First-principles data

K2Zn5As4 (Cmcm, orthorhombic) by r2SCAN+rVV10 → lattice thermal conductivity along a at 300 K by the Boltzmann equation in r2SCAN 1.69 W/(m K), lattice thermal conductivity along b at 300 K by the Boltzmann equation in r2SCAN 1.33 W/(m K), lattice thermal conductivity along c at 300 K by the Boltzmann equation in r2SCAN 1.61 W/(m K), free path beyond which half of the heat is carried at 300 K by the Boltzmann equation in r2SCAN 24.5 nm, mean lattice thermal conductivity with one isotope of each element at 300 K by the Boltzmann equation in r2SCAN 1.55 W/(m K), share of the heat-carrying phonons' scattering that is by four-phonon collisions at 300 K by the Boltzmann equation in r2SCAN 7.8 %
AgInTeSe (Cc, monoclinic) by r2SCAN+rVV10 → lattice thermal conductivity along a at 300 K by the Boltzmann equation in r2SCAN 0.88 W/(m K), lattice thermal conductivity along b at 300 K by the Boltzmann equation in r2SCAN 0.88 W/(m K), lattice thermal conductivity along c at 300 K by the Boltzmann equation in r2SCAN 1.01 W/(m K), free path beyond which half of the heat is carried at 300 K by the Boltzmann equation in r2SCAN 25.8 nm, mean lattice thermal conductivity with one isotope of each element at 300 K by the Boltzmann equation in r2SCAN 0.93 W/(m K), share of the heat-carrying phonons' scattering that is by four-phonon collisions at 300 K by the Boltzmann equation in r2SCAN 32.2 %
CoScTe (F-43m) by r²SCAN → lattice thermal conductivity along a at 300 K by the Boltzmann equation in r2SCAN 15.01 W/(m K), lattice thermal conductivity along b at 300 K by the Boltzmann equation in r2SCAN 15.01 W/(m K), lattice thermal conductivity along c at 300 K by the Boltzmann equation in r2SCAN 15.01 W/(m K), free path beyond which half of the heat is carried at 300 K by the Boltzmann equation in r2SCAN 41.0 nm, mean lattice thermal conductivity with one isotope of each element at 300 K by the Boltzmann equation in r2SCAN 15.73 W/(m K), share of the heat-carrying phonons' scattering that is by four-phonon collisions at 300 K by the Boltzmann equation in r2SCAN 5.0 %
LaRhTeO6 (P-31c, trigonal) by r2SCAN+rVV10 → lattice thermal conductivity along a at 300 K by the Boltzmann equation in r2SCAN 8.28 W/(m K), lattice thermal conductivity along b at 300 K by the Boltzmann equation in r2SCAN 8.28 W/(m K), lattice thermal conductivity along c at 300 K by the Boltzmann equation in r2SCAN 6.07 W/(m K), free path beyond which half of the heat is carried at 300 K by the Boltzmann equation in r2SCAN 24.1 nm, mean lattice thermal conductivity with one isotope of each element at 300 K by the Boltzmann equation in r2SCAN 7.59 W/(m K), share of the heat-carrying phonons' scattering that is by four-phonon collisions at 300 K by the Boltzmann equation in r2SCAN 4.0 %
BaGe3O4 (P-62c, hexagonal) by r²SCAN → lattice thermal conductivity along a at 300 K by the Boltzmann equation in r2SCAN 2.82 W/(m K), lattice thermal conductivity along b at 300 K by the Boltzmann equation in r2SCAN 2.82 W/(m K), lattice thermal conductivity along c at 300 K by the Boltzmann equation in r2SCAN 12.98 W/(m K), free path beyond which half of the heat is carried at 300 K by the Boltzmann equation in r2SCAN 67.2 nm, mean lattice thermal conductivity with one isotope of each element at 300 K by the Boltzmann equation in r2SCAN 6.28 W/(m K), share of the heat-carrying phonons' scattering that is by four-phonon collisions at 300 K by the Boltzmann equation in r2SCAN 4.9 %
RhSbTe (P213, cubic) by r²SCAN → lattice thermal conductivity along a at 300 K by the Boltzmann equation in r2SCAN 16.44 W/(m K), lattice thermal conductivity along b at 300 K by the Boltzmann equation in r2SCAN 16.44 W/(m K), lattice thermal conductivity along c at 300 K by the Boltzmann equation in r2SCAN 16.44 W/(m K), free path beyond which half of the heat is carried at 300 K by the Boltzmann equation in r2SCAN 74.3 nm, mean lattice thermal conductivity with one isotope of each element at 300 K by the Boltzmann equation in r2SCAN 17.31 W/(m K), share of the heat-carrying phonons' scattering that is by four-phonon collisions at 300 K by the Boltzmann equation in r2SCAN 5.6 %
Er2Te4O11 (C2/c, monoclinic) by r²SCAN → lattice thermal conductivity along a at 300 K by the Boltzmann equation in r2SCAN 3.15 W/(m K), lattice thermal conductivity along b at 300 K by the Boltzmann equation in r2SCAN 2.72 W/(m K), lattice thermal conductivity along c at 300 K by the Boltzmann equation in r2SCAN 2.35 W/(m K), free path beyond which half of the heat is carried at 300 K by the Boltzmann equation in r2SCAN 33.3 nm, mean lattice thermal conductivity with one isotope of each element at 300 K by the Boltzmann equation in r2SCAN 2.57 W/(m K), share of the heat-carrying phonons' scattering that is by four-phonon collisions at 300 K by the Boltzmann equation in r2SCAN 7.6 %
Ag2HgGeTe4 (I-4, tetragonal) by r2SCAN+rVV10 → lattice thermal conductivity along a at 300 K by the Boltzmann equation in r2SCAN 0.45 W/(m K), lattice thermal conductivity along b at 300 K by the Boltzmann equation in r2SCAN 0.45 W/(m K), lattice thermal conductivity along c at 300 K by the Boltzmann equation in r2SCAN 0.32 W/(m K), free path beyond which half of the heat is carried at 300 K by the Boltzmann equation in r2SCAN 5.4 nm, mean lattice thermal conductivity with one isotope of each element at 300 K by the Boltzmann equation in r2SCAN 0.41 W/(m K), share of the heat-carrying phonons' scattering that is by four-phonon collisions at 300 K by the Boltzmann equation in r2SCAN 31.8 %
ordered InAs0.25P0.75 (Amm2, orthorhombic) by r²SCAN → lattice thermal conductivity along a at 300 K by the Boltzmann equation in r2SCAN 37.71 W/(m K), lattice thermal conductivity along b at 300 K by the Boltzmann equation in r2SCAN 32.86 W/(m K), lattice thermal conductivity along c at 300 K by the Boltzmann equation in r2SCAN 35.25 W/(m K), free path beyond which half of the heat is carried at 300 K by the Boltzmann equation in r2SCAN 626.5 nm, mean lattice thermal conductivity with one isotope of each element at 300 K by the Boltzmann equation in r2SCAN 35.39 W/(m K), share of the heat-carrying phonons' scattering that is by four-phonon collisions at 300 K by the Boltzmann equation in r2SCAN 27.7 %
HfSiO4 (I41/amd) by r²SCAN → lattice thermal conductivity along a at 300 K by the Boltzmann equation in r2SCAN 19.34 W/(m K), lattice thermal conductivity along b at 300 K by the Boltzmann equation in r2SCAN 19.34 W/(m K), lattice thermal conductivity along c at 300 K by the Boltzmann equation in r2SCAN 22.25 W/(m K), free path beyond which half of the heat is carried at 300 K by the Boltzmann equation in r2SCAN 88.9 nm, mean lattice thermal conductivity with one isotope of each element at 300 K by the Boltzmann equation in r2SCAN 20.45 W/(m K), share of the heat-carrying phonons' scattering that is by four-phonon collisions at 300 K by the Boltzmann equation in r2SCAN 3.0 % [lab value: thermal conductivity = 11 W/(m K) (polycrystal, 295 K), thermal conductivity = 13.3 W/(m K) (polycrystal, 97.6% dense, 303 K, laser flash and hot disk)]
Mg3TeO6 (R-3) by r²SCAN → lattice thermal conductivity along a at 300 K by the Boltzmann equation in r2SCAN 8.42 W/(m K), lattice thermal conductivity along b at 300 K by the Boltzmann equation in r2SCAN 8.42 W/(m K), lattice thermal conductivity along c at 300 K by the Boltzmann equation in r2SCAN 8.41 W/(m K), free path beyond which half of the heat is carried at 300 K by the Boltzmann equation in r2SCAN 45.4 nm, mean lattice thermal conductivity with one isotope of each element at 300 K by the Boltzmann equation in r2SCAN 8.52 W/(m K), share of the heat-carrying phonons' scattering that is by four-phonon collisions at 300 K by the Boltzmann equation in r2SCAN 4.8 %
Ca3SbBO3 (P63/mmc, hexagonal) by r²SCAN → lattice thermal conductivity along a at 300 K by the Boltzmann equation in r2SCAN 2.59 W/(m K), lattice thermal conductivity along b at 300 K by the Boltzmann equation in r2SCAN 2.59 W/(m K), lattice thermal conductivity along c at 300 K by the Boltzmann equation in r2SCAN 3.02 W/(m K), free path beyond which half of the heat is carried at 300 K by the Boltzmann equation in r2SCAN 23.7 nm, mean lattice thermal conductivity with one isotope of each element at 300 K by the Boltzmann equation in r2SCAN 2.77 W/(m K), share of the heat-carrying phonons' scattering that is by four-phonon collisions at 300 K by the Boltzmann equation in r2SCAN 12.4 %
BaGaIO6 (P312) by r²SCAN → lattice thermal conductivity along a at 300 K by the Boltzmann equation in r2SCAN 7.04 W/(m K), lattice thermal conductivity along b at 300 K by the Boltzmann equation in r2SCAN 7.04 W/(m K), lattice thermal conductivity along c at 300 K by the Boltzmann equation in r2SCAN 4.41 W/(m K), free path beyond which half of the heat is carried at 300 K by the Boltzmann equation in r2SCAN 27.5 nm, mean lattice thermal conductivity with one isotope of each element at 300 K by the Boltzmann equation in r2SCAN 6.20 W/(m K), share of the heat-carrying phonons' scattering that is by four-phonon collisions at 300 K by the Boltzmann equation in r2SCAN 5.5 %
Te2O5 (P21, monoclinic) by r²SCAN → lattice thermal conductivity along a at 300 K by the Boltzmann equation in r2SCAN 6.94 W/(m K), lattice thermal conductivity along b at 300 K by the Boltzmann equation in r2SCAN 9.05 W/(m K), lattice thermal conductivity along c at 300 K by the Boltzmann equation in r2SCAN 3.42 W/(m K), free path beyond which half of the heat is carried at 300 K by the Boltzmann equation in r2SCAN 44.7 nm, mean lattice thermal conductivity with one isotope of each element at 300 K by the Boltzmann equation in r2SCAN 6.40 W/(m K), share of the heat-carrying phonons' scattering that is by four-phonon collisions at 300 K by the Boltzmann equation in r2SCAN 8.6 %
wurtzite MgTe by r2SCAN+rVV10 → lattice thermal conductivity along a at 300 K by the Boltzmann equation in r2SCAN 12.61 W/(m K), lattice thermal conductivity along b at 300 K by the Boltzmann equation in r2SCAN 12.61 W/(m K), lattice thermal conductivity along c at 300 K by the Boltzmann equation in r2SCAN 15.10 W/(m K), free path beyond which half of the heat is carried at 300 K by the Boltzmann equation in r2SCAN 105.9 nm, mean lattice thermal conductivity with one isotope of each element at 300 K by the Boltzmann equation in r2SCAN 14.02 W/(m K), share of the heat-carrying phonons' scattering that is by four-phonon collisions at 300 K by the Boltzmann equation in r2SCAN 21.0 %
Cd3BeTe4 (P-43m, cubic) by r2SCAN+rVV10 → lattice thermal conductivity along a at 300 K by the Boltzmann equation in r2SCAN 4.47 W/(m K), lattice thermal conductivity along b at 300 K by the Boltzmann equation in r2SCAN 4.47 W/(m K), lattice thermal conductivity along c at 300 K by the Boltzmann equation in r2SCAN 4.47 W/(m K), free path beyond which half of the heat is carried at 300 K by the Boltzmann equation in r2SCAN 67.6 nm, mean lattice thermal conductivity with one isotope of each element at 300 K by the Boltzmann equation in r2SCAN 4.55 W/(m K), share of the heat-carrying phonons' scattering that is by four-phonon collisions at 300 K by the Boltzmann equation in r2SCAN 21.8 %